DFT results

Q: What does HISS+SOC give for ordered In$_{0.4}$Ga$_{0.6}$N in I$\bar{4}$m2, tetragonal?
A: The theoretical smallest valence-to-conduction band gap at the same k-point is 2.357 eV.
As measured, In0.4Ga0.6N (alloy, P63mc) has a band gap of 2.05 eV (film, optical transmission).

Q: What does WC give for ordered PbS$_{0.8}$Te$_{0.2}$ in R$\bar{3}$m, rhombohedral (+2% biaxial strain in the (11-20) plane)?
A: The theoretical smallest valence-to-conduction band gap at the same k-point is 0.516 eV.